How well do first-principles methods describe CaZn2As2 (P-3m1)?

### Lattice constant a
| source | value | notes |
|---|---|---|
| PBEsol | 4.125 Å | calculated |
| r²SCAN | 4.151 Å | calculated |
| PBE | 4.193 Å | calculated |
| expt. | 4.162 Å | diffraction |

### Lattice constant c
| source | value | notes |
|---|---|---|
| PBEsol | 6.914 Å | calculated |
| PBE | 7.034 Å | calculated |
| r²SCAN | 6.996 Å | calculated |
| expt. | 7.01 Å | CaAl2Si2 type, X-ray diffraction |

### Volume
| source | value | notes |
|---|---|---|
| HSEsol | 20.43 Å³/atom | calculated |
| LDA | 19.57 Å³/atom | calculated |
| rev-vdW-DF2 | 20.82 Å³/atom | calculated |
| r²SCAN+rVV10 | 20.53 Å³/atom | calculated |
| HSE06+D3 | 19.93 Å³/atom | calculated |
| PBE | 21.41 Å³/atom | calculated |
| PET-OMAD-S+D3(BJ) (machine-learned potential) | 19.43 Å³/atom | calculated |
| PET-MAD-S 1.6 (machine-learned potential) | 20.84 Å³/atom | calculated |
| r²SCANh | 20.81 Å³/atom | calculated |
| PBEsol | 20.38 Å³/atom | calculated |
| CHGNet 0.3.0 (machine-learned potential) | 21.57 Å³/atom | calculated |
| HSE06 | 21.14 Å³/atom | calculated |
| MACE-MPA-0 (machine-learned potential) | 21.59 Å³/atom | calculated |
| r²SCAN | 20.81 Å³/atom | calculated |
| expt. | 21.03 Å³/atom | diffraction |

### Density
| source | value | notes |
|---|---|---|
| PBEsol | 5.227 g/cm³ | calculated |
| r²SCANh | 5.12 g/cm³ | calculated |
| r²SCAN+rVV10 | 5.19 g/cm³ | calculated |
| r²SCAN | 5.12 g/cm³ | calculated |
| HSEsol | 5.21 g/cm³ | calculated |
| PBE | 4.972 g/cm³ | calculated |
| HSE06 | 5.04 g/cm³ | calculated |
| rev-vdW-DF2 | 5.11 g/cm³ | calculated |
| HSE06+D3 | 5.34 g/cm³ | calculated |
| expt. | 5.06 g/cm³ | CaAl2Si2 type, X-ray density, X-ray diffraction |